DFT results

Compound	Symmetry	Case	experiment	Theory	Remark	Result
Ga4Al2PSb5	P3m1	-	-	SCAN	-	heat of formation -0.2 eV atom⁻¹
CuNbO3	No. 12	+0.8% biaxial strain in the (001) plane	unstrained CuNbO3 (C2/m): volume 13.54 Å³/atom (diffraction)	GGA-PBEsol	-	volume 14 Å³/atom
Ti3Ta2NbC6	No. 164	-	-	r²SCAN	-	heat of formation -0.9 eV atom⁻¹
Cd2GeSiAsP3	No. 1	-	-	r²SCAN	-	mean separation ⟨d⟩ between arsenic and its 4 closest neighbors 2.514 angstrom
SiGeO4	P1	at 6 GPa	-	rigid-ion Morse (force field)	without LO-TO splitting	highest Γ-point phonon frequency 1058 cm-1
Ba4Li3AgAs4	No. 44	-	-	r²SCAN	-	volume 27 Å³/atom
Cs2TeBr4I2	No. 139	-	-	GGA-PBEsol	-	lowest optical phonon frequency at Γ (imaginary shown as negative) 14.46 cm-1; mean clamped-ion dielectric constant 4.803; long-wavelength index of refraction (isotropic average) 2.192; double refraction (n_e − n_o) 0.208
CaF2-type nickel disilicide	-	+2% uniaxial strain along [110]	-	GFN1-xTB (tight binding)	-	lowest optical phonon frequency at Γ (imaginary shown as negative) 154.2 cm-1
Sc2O2Se	No. 164	-3% uniaxial strain along [0001]	-	HSE	-	calculated smallest valence-to-conduction band gap at the same k-point 3.105 eV; elastic strain energy 8.362 meV per atom; uniaxial stress σ (positive in tension) -6.095 GPa
FrCsAt2	No. 123	-	-	HLE17	doubtful	hole eff. mass (directional harmonic avg.) 1.225 m₀
Sr4H5F3	No. 215	-	-	DFT-LDA	-	CBM effective mass 1.09 m₀
LaSbS2F2	No. 31	-	-	r²SCAN+rVV10	-	volume 19 Å³/atom
Ge5C	No. 119	-	-	r²SCAN	without LO-TO splitting	highest Γ-point phonon frequency 527 cm-1
CaZr2Ru2	I4/mmm	-	-	rev-vdW-DF2	-	heat of formation -0.2 eV atom⁻¹
Ag3CuAl4	No. 123	on the lattice of Ru3CuAl4	-	r²SCAN	-	electronic density of states near the Fermi level (within about 0.2 eV) 0.272 states/eV per atom
NaLi2BiBr6	R-3	-	-	PBEsol+D3(BJ)	-	heat of formation -1.5 eV atom⁻¹
FeInF6	No. 148	-	-	r²SCANh	not the ground state	highest spin moment of any atom 4.260 μ_B
Fe3Pt2Pd	P4/mmm	-	-	r²SCAN	-	volume 14 Å³/atom
FePt4Ni4	I4/mmm	-	-	HSE	-	calculated bandgap 0.0 eV
BeCd4S2Se3	R3m	-	-	GGA-PBEsol	-	lowest optical phonon frequency at Γ (imaginary shown as negative) 24.60 cm-1
NaInF2Cl2	P4/mmm	-	-	GGA-PBEsol	-	hole eff. mass (directional harmonic avg.) 0.798 m₀; median optical excitation energy 9.092 eV
CMo2	No. 164	+1.5% biaxial strain in the (10-10) plane, other dimensions held	unstrained CMo2 (hexagonal, L'3 type, P63/mmc): band gap 0 eV (a metal, no gap)	r²SCAN+rVV10	-	calculated bandgap 0.0 eV
TiIrRhCu	Pmmm	-	-	r²SCAN	-	heat of formation -0.6 eV atom⁻¹
Ge3TeSe8	No. 166	on the lattice of Sn3TeSe8	-	r²SCAN+rVV10	-	lowest optical phonon frequency at Γ (imaginary shown as negative) 62.40 cm-1